First-principles data

| Crystal | Space group | Case | Method | Remark | Volume per atom [Å³ per atom] | experimental value |
|---|---|---|---|---|---|---|
| SiC | P-4m2 | -0.5% biaxial strain in the (001) plane | PET-OMat-S (machine-learned potential) | - | 11 | unstrained SiC (R3m): volume = 10.36 Å³/atom (diffraction) |
| Ag7Cu3 | C2/m | at 8 GPa | HSE | - | 15 | - |
| F$_{6}$O$_{2}$SiZn$_{3}$ | P$\bar{3}$m1 | - | SCAN+rVV10 | - | 12 | - |
| Bi$_{2}$S$_{7}$Sr$_{2}$ | Imma | pressurized to 2 GPa | r²SCAN | doubtful: the cell's symmetry or starting geometry may have kept it from a lower structure | 26 | - |
| Al$_{5}$As$_{2}$GaPSb$_{3}$ | Cm | - | r²SCAN | - | 26 | - |
| CGe$_{3}$Pb$_{6}$ | R3m | - | GGA-PBEsol | - | 31 | - |
| MgSSe$_{2}$Zn$_{2}$ | Cmc2$_{1}$ | - | PET-OMat-S (machine-learned potential) | - | 23 | - |
| CuFSeSr | P4/nmm | +1.5% isotropic strain within the (001) plane | r²SCAN | - | 18 | unstrained CuFSeSr (P4/nmm): volume = 18.25 Å³/atom (diffraction) |
| Ag$_{2}$RaS$_{4}$Si | I222 | - | HSE | - | 24 | - |
| SSeU | Pnma | +1% [100] uniaxial strain | HSE | - | 22 | - |
| CuH$_{6}$Sr$_{2}$ | P$\bar{3}$m1 | - | r²SCAN | - | 11 | - |
| CNb | P6$_{3}$/mmc | - | PET-MAD-S 1.6 (machine-learned potential) | - | 11 | CNb (Fm-3m): volume = 11.16 Å³/atom (diffraction) |
| Bi$_{2}$In$_{5}$P$_{2}$Sb | C2 | +0.75% isotropic strain within the (001) plane | PET-OMAD-S (machine-learned potential) | - | 32 | - |
| Nb | Im-3m | - | PBEsol+SOC | - | 18 | volume = 18.07 Å³/atom (diffraction) |
| AgLa$_{2}$Sm | I4/mmm | - | r²SCAN | not the ground state | 33 | - |
| BaO$_{8}$Pb$_{2}$Ta$_{2}$ | R3m | - | OFR2 | - | 17 | - |
| B$_{2}$O$_{6}$PtSi | R$\bar{3}$ | - | GAM | - | 9 | - |
| AgCo4Ni3 | P3m1 | - | GGA-PBEsol | - | 11 | - |
| ScAgP2Se6 | P-31c | - | r2SCAN+D3(BJ) | - | 24 | - |
| CuMgRuZn | Pmmm | +3.6% isotropic strain within the (001) plane | r²SCAN | - | 14 | - |
| MnPd2Pt9 | P4/mmm | - | HSE03 | doubtful | 15 | - |
| Cu$_{5}$NiPt$_{4}$ | P4/mmm | - | EAM (force field) | doubtful: it relaxed to a cell whose proportions differ from the given one's by over 8% | 12 | - |
| Ba$_{2}$In$_{4}$IrRu | Amm2 | - | r²SCAN | - | 26 | - |
| As$_{4}$Y$_{3}$Zr | Cmmm | - | optB86b-vdW | - | 23 | - |